GFN1-xTB (tight binding) gives SiGe in Imm2 a Voigt–Reuss–Hill shear modulus of 38.78 GPa, an E_Hill of 99.54 GPa, a Voigt-Reuss-Hill Poisson ratio ν_VRH of 0.283, a hardness (Vickers, empirical estimate) of 5.857 GPa, a polycrystalline longitudinal sound velocity of 5.959 km s⁻¹ and a polycrystalline shear wave velocity of 3.277 km s⁻¹.

PBEsol predicts that Mg4Sb2O in I4/mmm has a computed Eg of 0.16 eV.

PBEsol gives Heusler MgNi2In a DOS at the Fermi level of 0.580 states/eV per atom and a mean magnitude of the group velocity on the Fermi surface of 5.990 10⁵ m/s.

PBEsol gives Sn4Ge3Si3 in Imm2 (+0.75% axial strain in the [001] direction) (remark: doubtful) a near-Fermi-level density of states (DOS, window half-width ≈ 0.2 eV) of 0.085 states/eV per atom.

SevenNet-l3i5+D3(BJ) (machine-learned potential) gives Al2SeS in P-6m2 an average volume per atom of 22.7 A^3/atom.

PET-OMAD-S (machine-learned potential) gives Hf3CN2 in P-3m1 a bulk elastic modulus of 252 GPa.

PBE gives Ca2TiPtO6 in C2/m a reciprocal of the direction-averaged inverse hole effective mass of 2.877 mₑ.

PBEsol gives PtTe in R-3m (-1% isotropic strain within the (0001) plane) a near-Fermi-level density of states (DOS, window half-width ≈ 0.2 eV) of 0.485 states/eV per atom and a mean magnitude of the group velocity on the Fermi surface of 8.051 10⁵ m/s.

PBE+D3(BJ) predicts that Bi3Te2S in P-3m1 has an average volume per atom of 31.3 A^3/atom.

rev-vdW-DF2 gives GeSn2C3 in P3m1 an E_f of 1.06 eV per atom.

PBEsol gives Co2Pd2SiGe in P3m1 a ρ_calc of 9.397 g/cm³, a mean nearest-neighbour (NN) spacing of 2.383 angstrom, an a-axis lattice constant of 4.000 angstrom, a lattice constant c of 5.500 angstrom and a mean distance between the Pd site and its first-shell neighbors of 2.704 angstrom.

PBEsol gives Ti3Ir3GeSi2 in P-6 a near-Fermi-level density of states (DOS, window half-width ≈ 0.2 eV) of 0.712 states/eV per atom.

PET-OMAD-S (machine-learned potential) gives a freestanding sheet of HfZrS4 (+3% in-plane biaxial strain) an elastic strain energy of 17.53 meV/atom and an average in-plane stress σ2D (+ tensile, − compressive) of 2.359 N/m.

PBE gives SnWO5 in Pm a computed lowest direct bandgap of 1.274 eV.

LDA gives InGaSbAs in Pmm2 a computed Eg of 0.00 eV.

PBE gives PbMgSSe in R3m a Debye temperature ΘD from the average sound velocity of 165.1 K.

r2SCAN+D3(BJ) predicts that β-GaS in P63/mmc (-1.5% biaxial strain in the (0001) plane) has a computed lowest direct bandgap of 2.669 eV. Experiment gives unstrained GaS (P63/mmc) a smallest direct gap of 2.92 eV (modulated reflectance at room temperature).

r2SCAN+rVV10 predicts that Nb2VRe in P2/m has a near-Fermi-level density of states (DOS, window half-width ≈ 0.2 eV) of 0.736 states/eV per atom and a mean magnitude of the group velocity on the Fermi surface of 5.168 10⁵ m/s.

PBEsol predicts that Cd4SeTe3 in R3m has an a-axis lattice constant of 4.524 angstrom, a lattice constant c of 44.25 angstrom, a ρ_calc of 5.790 g/cm³, a mean nearest-neighbour (NN) spacing of 2.744 angstrom, a shortest Cd–neighbor distance in the first coordination shell of 2.639 angstrom and a longest Cd bond length in the first coordination shell of 2.816 angstrom.

r2SCAN gives In2Ga2P3Sb in Amm2 (-0.8% axial strain in the [100] direction) an elastic strain energy of 0.491 meV/atom and an applied uniaxial stress (σ > 0 for tension) of -0.793 GPa.

PBE gives FeCoPd2 in Fm-3m (at the lattice parameters of FeCoNi2) a magnetic moment per atom of 1.22 μB per atom.

PBE+D3 predicts that SnSiO4 in F-43m (remark: doubtful) has a reciprocal of the direction-averaged inverse hole effective mass of 2.137 mₑ.

PET-OMat-S (machine-learned potential) predicts that Ru3Ga in Fm-3m has a bulk elastic modulus of 232 GPa.

PBEsol predicts that Cd2ZnS2Se in I-4m2 (+1% (001) biaxial strain, out-of-plane dimension fixed) (remark: without LO-TO splitting) has a highest phonon wavenumber at q = 0 (without LO–TO splitting) of 285 cm-1.